Simulation summary

Task: estimate the PBEsol result for tetragonal Au1 Co1 Cu1 Ni2 [P4mm] ((001) plane strained biaxially by +1.6%).
Answer: volume 12.0 Å³ per atom

Task: estimate the Stillinger-Weber (force field) result for rhombohedral Cd5 Se3 Te4 Zn2 [R3m].
Answer: shear modulus (Hill average) 24.01 GPa, Young's modulus (Hill average) 62.05 GPa, elastic constant C11 83.47 GPa, elastic constant C12 33.47 GPa, elastic constant C13 31.40 GPa and elastic constant C33 88.49 GPa

Task: estimate the PET-OMat-S (machine-learned potential) result for cubic Co4 In1 U1 [F$\bar{4}$3m].
Answer: volume 14.0 Å³ per atom

Task: estimate the PBEsol+D3(BJ)-ATM result for tetragonal Bi2 Cl1 La1 O4 [P4/mmm] ((001) plane strained biaxially by +0.5%) (remark: doubtful).
Answer: hole mass (harmonic mean over directions) 1.000 m_e

Q: What does r²SCAN give for Ti2HfVN4 [R3m]?
A: The density of states within about 0.2 eV of the Fermi level is 0.495 states/eV per atom.

Q: What does r²SCAN give for trigonal Bi4 Ga5 In1 P2 [P3m1]?
A: The density is 6.544 g/cm³, the mean distance to the nearest neighbour is 2.588 Å, the lattice constant a is 4.308 Å, the lattice constant c is 21.49 Å and the mean distance from the Bi site to its 4 nearest neighbours is 2.739 Å.

Task: estimate the rSCAN result for orthorhombic C1 F1 N1 [Imm2].
Answer: calculated smallest direct gap 6.570 eV

Q: What does r²SCAN give for trigonal O6 Ta1 Ti2 [P312]?
A: The density is 6.359 g/cm³ and the mean distance to the nearest neighbour is 1.997 Å.

Task: estimate the PBEsol result for trigonal Ag1 Cu2 In1 Pt2 [P3m1].
Answer: formation energy -0.11 eV per atom

Task: estimate the rVV10 result for CHN5Te3 [Cc].
Answer: lowest optical phonon at the zone centre (negative if imaginary) 25.42 cm⁻¹

Q: What does HSE06 give for monoclinic La4 O7 Pd1 [C2/m] (-3% [100] uniaxial strain)?
A: The calculated band gap is 2.15 eV.

Task: estimate the r²SCAN result for La2SbTe [Imma].
Answer: volume 34.7 Å³ per atom

Task: estimate the LDA result for trigonal Br6 Ru1 Ti1 [P$\bar{3}$1m] ((0001) plane strained biaxially by +1%).
Answer: calculated band gap 0.58 eV

Q: What does PBEsol give for hexagonal Hf1 N1 [P6$_3$/mmc] (-1.5% [0001] uniaxial strain) (remark: doubtful)?
A: The mean Fermi velocity is 5.114 10⁵ m/s.

Q: What does PET-MAD-S 1.6 (machine-learned potential) give for cubic Au1 Ir1 Y2 [Fm$\bar{3}$m]?
A: The shear modulus (Hill average) is 35.01 GPa, the Young's modulus (Hill average) is 93.47 GPa, the elastic constant C11 is 145.4 GPa, the elastic constant C12 is 68.84 GPa, the elastic constant C44 is 33.00 GPa and the Poisson's ratio (Hill average) is 0.335.

Task: estimate the vdW-DF-cx result for monoclinic Br4 Cs2 F2 Ti1 [C2/m].
Answer: formation energy -2.51 eV per atom

Task: estimate the PBEsol result for rhombohedral Co1 O1 Sc2 [R$\bar{3}$m] (-3% axial strain along [0001] at fixed cross-section).
Answer: density of states within about 0.2 eV of the Fermi level 0.639 states/eV per atom, mean Fermi velocity 3.405 10⁵ m/s, energy relative to the unstrained cell 9.604 meV/atom and uniaxial stress, positive in tension -8.265 GPa

Q: What does MACE-MPA-0 (machine-learned potential) give for tetragonal Ag1 Au1 Fe4 Y6 [I4/mmm]?
A: The lowest optical phonon at the zone centre (negative if imaginary) is 44.27 cm⁻¹.

Task: estimate the r²SCAN result for In2Te [Fmm2] (remark: doubtful).
Answer: lattice constant b 12.17 Å, lattice constant c 7.147 Å and longest distance from In to its first shell of neighbours 3.201 Å

Q: What does SG4 give for MoOBr2 [C2/m] (+3.6% biaxial strain in the (100) plane, other dimensions held)?
A: The density of states within about 0.2 eV of the Fermi level is 0.437 states/eV per atom.

Q: What does r2SCAN+rVV10 give for monoclinic Pd2 S3 Se1 [P2$_1$] (-2.4% biaxial strain parallel to (001), zero out-of-plane strain)?
A: The mean distance to the nearest neighbour is 2.204 Å, the shortest distance from Se to its first shell of neighbours is 2.227 Å and the longest distance from Se to its first shell of neighbours is 2.416 Å.

Q: What does LDA give for orthorhombic Al6 Ni5 Pt1 [Cmmm]?
A: The density of states within about 0.4 eV of the Fermi level is 0.419 states/eV per atom.

Task: estimate the WC result for cubic B1 Hf1 Rh3 [Pm$\bar{3}$m].
Answer: volume 13.7 Å³ per atom

Task: estimate the rVV10 result for monoclinic C$_{16}$H$_6$S$_6$ [C2/c] (at p = 6 GPa).
Answer: electron effective mass 1.83 electron masses

Task: estimate the SevenNet-0 (machine-learned potential) result for monoclinic Co2 Ni1 Si3 Ti3 [Cm].
Answer: formation energy -0.52 eV per atom

Q: What does HSE06 give for SiGe4 [R-3m] (+2% biaxial strain in the (11-20) plane, other dimensions held)?
A: The calculated smallest direct gap is 0.738 eV.
Experimentally, Si0.2Ge0.8 (hexagonal (lonsdaleite, 2H) random alloy, P63/mmc) has a band gap of 0.57 eV (nanostructure, 4 K, photoluminescence).

Task: estimate the r²SCAN result for hexagonal Cu1 Ni1 Pd1 Si3 Y3 [P$\bar{6}$].
Answer: elastic constant C33 194.7 GPa, elastic constant C44 78.00 GPa, Poisson's ratio (Hill average) 0.275, longitudinal speed of sound in a polycrystal 5.619 km/s, transverse speed of sound in a polycrystal 3.129 km/s and elastic Debye temperature 398.4 K

Task: estimate the r²SCAN result for tetragonal Co1 Hg3 Ti4 [P4/mmm] (cell parameters taken from Ti$_4$CoZn$_3$).
Answer: mean distance to the nearest neighbour 2.641 Å and mean distance from the Hg site to its 14 nearest neighbours 2.890 Å

Q: What does PBEsol give for orthorhombic As1 Mn1 P1 Sn1 [I2$_1$2$_1$2$_1$] (remark: not the ground state)?
A: The density of states within about 0.2 eV of the Fermi level is 0.494 states/eV per atom, the spin polarisation near the Fermi level is -40.59 % and the largest spin moment on one atom is 2.882 μB.

Task: estimate the PBEsol result for trigonal Cd2 Hg2 Se1 Te3 [P3m1].
Answer: formation energy -0.28 eV per atom

Task: estimate the r2SCAN+rVV10 result for InAl4BP6 [Cm].
Answer: calculated band gap 1.04 eV

Q: What does HSEsol give for hexagonal Ag1 Lu1 O2 [P6$_3$/mmc]?
A: The calculated band gap is 3.60 eV.